In the lab, unstrained CsF (Fm-3m) shows a volume of 27.11 Å³/atom (diffraction). B1 caesium fluoride (+4.5% biaxial strain in the (001) plane) was studied in rev-vdW-DF2, where its volume equals 29.7 Å³/atom.

Within DFT-PBE, BiZrBaNaO6 [#131] is found to have a volume of 14.9 Å³/atom.

Within DFT (LDA), ordered Al0.5Ga0.5Sb [#156] is found to have a volume of 28.1 Å³/atom.

Within PBEsol+D3(BJ), ordered Cs0.5Na0.5PbBr3 [#123] (at 2 GPa) is found to have a volume of 35.8 Å³/atom.

Within DFT (LDA), BiAgO2 [#12] (+1.2% uniaxial strain along [001]) is found to have a volume of 17.5 Å³/atom.

ordered GaP0.6As0.4 [#160] (+1% uniaxial strain along [0001]) was studied in DFT-PBEsol, where its volume equals 21.2 Å³/atom.

lutetium orthoaluminate [#12] was studied in DFT-PBE, where its volume equals 11.7 Å³/atom.

In the lab, PbTaSe2 (P-6m2) at ambient pressure shows a volume of 23.96 Å³/atom (diffraction). PbTaSe2 [#187] (at 3 GPa) was studied in DFT-PBE, where its volume equals 23.9 Å³/atom.

In the lab, Rb2Pt3S4 (Fmmm) shows a volume of 25.59 Å³/atom (diffraction). Rb2Pt3S4 [Fmmm] was studied in DFT-r2SCAN, where its volume equals 25.4 Å³/atom.

Within PBE+D3(BJ), NbMoSe4 [#187] is found to have a volume of 20.3 Å³/atom.

Within MACE-MPA-0 (machine-learned potential), Fe2Pt3Ni3 [P-4m2] is found to have a volume of 13.2 Å³/atom.

Experiment gives Ga2O3 (C2/m) a volume of 10.44 Å³/atom (273 K, diffraction). Within DFT-PBEsol, gallium sesquioxide [#15] is found to have a volume of 13.0 Å³/atom.

Experimentally, unstrained K2SiF6 (Fm-3m) has a volume of 14.95 Å³/atom (298 K, diffraction). cubic KSF (+2% biaxial strain in the (001) plane) was studied in DFT-PBE, where its volume equals 16.2 Å³/atom.

Within PBE+U, Zn8Os4Gd2Mg9 [#121] is found to have a volume of 20.1 Å³/atom.

Co2W2CS [#31] (+3% uniaxial strain along [010]) was studied in SevenNet-0 (machine-learned potential), where its volume equals 11.6 Å³/atom.

YLaH2O4 [#6] was studied in DFT-PBEsol, where its volume equals 11.9 Å³/atom.

Cu5W [#182] (at 12 GPa) was studied in WC, where its volume equals 11.7 Å³/atom.

Within DFT-PBE, Na2TaNbSe6 [R3] is found to have a volume of 25.2 Å³/atom.

In the lab, AlTaO4 (C2/m) shows a volume of 11.73 Å³/atom (diffraction). aluminum orthotantalate [#7] was studied in MACE-MPA-0 (machine-learned potential) (remark: doubtful: it relaxed to a cell whose proportions differ from the given one's by over 8%), where its volume equals 10.4 Å³/atom.

BiSb3SeTe5 [R3m] was studied in PET-MAD-S 1.6+D3(BJ) (machine-learned potential), where its volume equals 32.2 Å³/atom.

Within DFT-PBEsol, TiSi3O8 [#166] (R-3m order with 38% unlike pairs) is found to have a volume of 18.7 Å³/atom.

Within DFT-PBEsol, ordered Sn0.125Si0.875C [#8] (at 6 GPa) is found to have a volume of 10.7 Å³/atom.

Within AM05, NbMo2N3 [#164] is found to have a volume of 10.1 Å³/atom.

Within DFT-r2SCAN, GaIn2AsSb2 [#31] (+2.4% uniaxial strain along [100]) is found to have a volume of 31.1 Å³/atom.

Within PBE+D3(BJ), NbWS4 [P-3m1] (-2.25% biaxial strain in the (0001) plane) is found to have a volume of 17.3 Å³/atom.

Within SevenNet-0 (machine-learned potential), CaIn2BiP [P63mc] is found to have a volume of 30.4 Å³/atom.

Experimentally, InN (P63mc) has a volume of 15.39 Å³/atom (diffraction). Within LAK, zinc-blende indium mononitride is found to have a volume of 16.3 Å³/atom.

Within r2SCAN+rVV10, magnesium silicon nitride [#160] is found to have a volume of 10.7 Å³/atom.

Within LDA+U, K2SrC2O6 [R-3m] is found to have a volume of 14.0 Å³/atom.

Within DFT-PBE, dicesium selenide [#194] (at 0.5 GPa) is found to have a volume of 42.0 Å³/atom.

Within SevenNet-0 (machine-learned potential), CoNi2Si6 [P-3m1] (+1.2% uniaxial strain along [0001]) is found to have a volume of 13.2 Å³/atom.

Experiment gives unstrained Zr3Ga2 (P4/mbm) a volume of 19.94 Å³/atom (diffraction). Zr3Ga2 [P4/mbm] (+1.5% biaxial strain in the (001) plane) was studied in DFT-PBEsol, where its volume equals 19.5 Å³/atom.